SnAlMn (Pnma) by PET-OMat-S (machine-learned potential) -> bulk modulus 118 GPa
β-HfMo2O8 (C2/c), +2% biaxial strain in the (001) plane by r2SCAN -> a 11.68 Å, c-axis length 7.455 Å, mass density 5.683 g/cc, avg. NN distance r_NN 1.829 Å, shortest Hf nearest-neighbour distance 2.138 Å, longest Hf bond length in the first coordination shell 2.354 Å; vs measured: HfMo2O8 (C2/c): a = 11.414, b = 7.91, c = 7.439 Å (powder X-ray diffraction, on the paper's own axes)